When chalcopyrite CdSnP2 (I-42d) (temperature: 600, bands: hse06, doping: 21) is calculated with Boltzmann transport at a constant relaxation time (r2SCAN's bands fitted to HSE06's, with spin-orbit coupling), the power factor S²σ at optimal electron doping at 600 K for a relaxation time of 10 fs is 3.1 μW/(cm K²), the peak thermoelectric power factor (PF) for electrons along the most favorable axis at 600 K with a constant relaxation time of 10 fs is 3.2 μW/(cm K²), the best-to-worst-axis S²σ ratio at 600 K, at the electron concentration that maximises the best-axis S²σ is 1.0, the thermopower at 600 K for hole doping of 10²¹ cm⁻³ within the constant scattering time approximation is 88 uV/K, the conductivity effective mass m*c at 600 K for a hole concentration of 10²¹ cm⁻³ is 0.60 m0 and the complexity factor Nv*K* for p-type doping of 10²¹ carriers/cm³ at 600 K is 4.2. When Sr2NiWO6 (I4/m) is calculated with harmonic phonons (r2SCAN, with PBEsol+U's Born charges), the min ω_opt(Γ) (r2SCAN, < 0 if imaginary) is 32 cm⁻¹, the ω_max(Γ) (r2SCAN, no LO-TO splitting) is 842 cm⁻¹, the lowest r2SCAN phonon frequency at zone-boundary points q = G/2 (negative if imaginary) is 32 cm⁻¹, the largest imaginary phonon frequency (r2SCAN, given as negative, 0 if none) is 0 cm⁻¹, the phonon cutoff frequency from r2SCAN is 842 cm⁻¹ and the ⟨ωph⟩ (r2SCAN) is 322 cm⁻¹. Experimentally, it has a highest zone-centre phonon of 850 cm⁻¹ (powder, Raman). When HgLi2SnTe4 (I-42m) is calculated with r2SCAN+rVV10, the volume is 32 Å^3/atom. We ran r²SCAN on CrO2 (Pnma) and found that its volume is 10 Å^3/atom. In the lab, CrO2 (P42/mnm) shows a volume of 9.50 Å³/atom (diffraction). We ran Boltzmann equation in PET-MAD, on a structure that the potential relaxed and DFT didn't on ordered In0.25Al0.75P (P-43m) (temperature: 300, grain: 20) and found that its coherence fraction κC/κL at 300 K (MLIP, BTE) is 0.70 %, its 4ph share of the total scattering rate of heat-carrying phonons at 300 K (phonon BTE with an ML potential) is 7.9 %, its phonon mean free path at 50% cumulative lattice thermal conductivity at 300 K (BTE, machine-learning potential) is 135.0 nm, its lattice thermal conductivity κa at 300 K (Boltzmann transport, ML potential) is 32.99 W m⁻¹ K⁻¹, its phononic thermal conductivity κph parallel to the crystallographic b axis at 300 K from the BTE with a machine learning potential (MLP) is 32.99 W m⁻¹ K⁻¹ and its κph ∥ c (300 K, BTE, ML potential) is 32.99 W m⁻¹ K⁻¹. When Ti2ON (R-3m) is calculated with r²SCAN, the vF (rms) is 5.68 10⁵ m/s, the a-axis plasma frequency is 7.14 eV, the b-axis plasma frequency is 7.14 eV and the plasma energy along the c direction is 2.61 eV. We ran r²SCAN on LiMnN2 (I-42d) and found that its E_f is -0.4 eV atom⁻¹. When orthorhombic AgInS2 is calculated with r²SCAN, the ε_elec from r2SCAN is 6.42. We ran r2SCAN+rVV10 on a (110)-oriented surface of AuRb3Sn4 (Pmmn) (remark: may be polar) and found that its surface energy is 0.3 J/m². When ordered Ga0.75Al0.25P (P-43m) is calculated with Meep, on r2SCAN+rVV10 with the gap of HSE06, the wire-grid polarizer extinction ratio at 193 nm is 24.3 dB and the WGP transmission T (λ = 193 nm) is 38 %. We ran r²SCAN on Nb4Ta4W (I4/mmm) and found that its calculated VBM–CBM gap is 0.0 eV. We ran r²SCAN on BiO7Ti8 (Cmmm) and found that its calculated VBM–CBM gap is 0.0 eV. When SeSi (Cmc21) is calculated with r2SCANh, the optical permittivity ε_opt is 6.47, the wavenumber of the lowest optical phonon at the Γ point is 56 cm⁻¹ and the highest Γ-point phonon frequency including LO–TO splitting is 530 cm⁻¹. When Ga9Ru5Y2 (I4/mmm) is calculated with r²SCAN, the volume is 16 Å^3/atom. We ran r²SCAN on Ti8C3N4 (C2/m) and found that its E_f is -1.5 eV atom⁻¹. We ran Meep, on r2SCAN on GaSb2Sm (C2221) and found that its wire-grid polarizer extinction ratio at 365 nm is 36.9 dB and its WGP transmission T (λ = 365 nm) is 65 %. We ran r²SCAN on DyV2Fe10 (Immm) (remark: 4f moments left out) and found that its maximum atomic magnetic moment μ_max is 2.87 μ_B, its magnetic polarization J is 1.33 T and its Fermi-level spin polarization magnitude is 22 %. When DyV2Fe10 (ThMn12 type, I4/mmm) is measured, the saturation moment per atom is 0.512 μB (4.2 K). We ran G₀W₀@r2SCAN (with r2SCAN's spin-orbit coupling added) on In5Se7Tl (P21/m) and found that its calculated direct QP gap (G₀W₀+SOC) is 0.96 eV and its calculated G₀W₀+SOC gap difference Eg(direct) − Eg(fundamental) is 0.00 eV. We ran r²SCAN on AsCuIn2Te2 (I-4m2) and found that its Λ at κ_cum/κL = 0.5 (r2SCAN phonon BTE, 300 K) is 114.4 nm and its r2SCAN four-phonon scattering fraction for heat-carrying modes at 300 K is 16.4 %. When Li3Zn3Ti6O16 (P21) is calculated with HSE, the maximum atomic magnetic moment μ_max is 0.61 μ_B, the magnetic polarization J is 0.00 T and the energy gain of the FM state over the most stable alternative spin configuration is -1 meV per magnetic atom. When Ca2O7V2 (P-1) is calculated with r2SCAN+rVV10, the crystal density is 3.45 g/cm3, the energy above the convex hull of competing phases is -43 meV atom⁻¹ and the E_coh is 6.17 eV atom⁻¹. We ran r2SCAN+rVV10 on the (0001) surface of PbSb2Te4 (R-3m) and found that its surface energy is 0.2 J/m². When K3O3Sm (Imma) is calculated with a model fitted to full electron-phonon transport (PBEsol, on bands fitted to HSE06's), the maximum n-type power factor (direction-averaged, from a model fitted to full matrix elements) is 1.5 μW/(cm K²). When CN3Zr4 (C2/m) is calculated with r²SCAN, the resistivity ρ at 300 K is 14 μΩ-cm.